First-principles data

lithium hydride (LiH) in Fm-3m, -1.5% axial strain in the [110] direction; GW (G0W0 from PBE); computed bandgap 4.71 eV
Cr2CuAgSe4 in Cm, (001) biaxial strain, ε = +3%; r2SCAN; maximum site-projected spin moment 3.118 μB
open-framework silicon (Si24) in Cmcm, (100) biaxial strain, ε = +1.5%; GFN1-xTB (tight binding); mean atomic volume 24.2 Å³ per atom; vs lab value: unstrained Si (Fd-3m): volume 20.02 Å³/atom (300 K, diffraction)
Sb2TiAlO6 in Pmm2, at p = 7.5 GPa; PBE; total magnetic moment per atom 0.04 μ_B/atom
AlInS3 in P6_3/mmc; PBE (remark: without LO-TO splitting); highest-frequency Γ mode without LO–TO splitting 428 cm-1
CuZnTe2 in P4/mmm; MACE-MPA-0 (machine-learned potential); B_0 55 GPa
ferrous chloride (FeCl2) in C2/m; rev-vdW-DF2 (remark: not the ground state); maximum site-projected spin moment 3.443 μB; vs lab value: FeCl2 (CdCl2 type, R-3m): ordered moment 4.5 μB (for Fe, extrapolated to 0 K)
Ag2KAsO4 in I-42m, +3% axial strain in the [110] direction; HSE06@PBE; computed bandgap 1.70 eV